strontium manganite [Pm-3m] by r2SCAN => maximum atomic magnetic moment μ_max 2.39 μ_B, magnetization 0.00 T, energetic preference for ferromagnetism over the lowest-lying alternative ordering -107 meV per magnetic atom [measured: ordered moment = 2.6 μB (for Mn, 77 K, neutron diffraction)]
Pt7Sn8OsS8 [P1] by r2SCAN => maximum atomic magnetic moment μ_max 0.58 μ_B, magnetization 0.00 T, energetic preference for ferromagnetism over the lowest-lying alternative ordering -17 meV per magnetic atom
CuAs2O6 [C2/m] by r2SCAN+U+rVV10 => maximum atomic magnetic moment μ_max 0.78 μ_B, magnetization 0.00 T, energetic preference for ferromagnetism over the lowest-lying alternative ordering -7 meV per magnetic atom
Fe53P [R32] by r2SCAN => maximum atomic magnetic moment μ_max 3.12 μ_B, magnetization 2.57 T, abs((N_↑ − N_↓)/(N_↑ + N_↓)) at E_F 41 %, energetic preference for ferromagnetism over the lowest-lying alternative ordering 41 meV per magnetic atom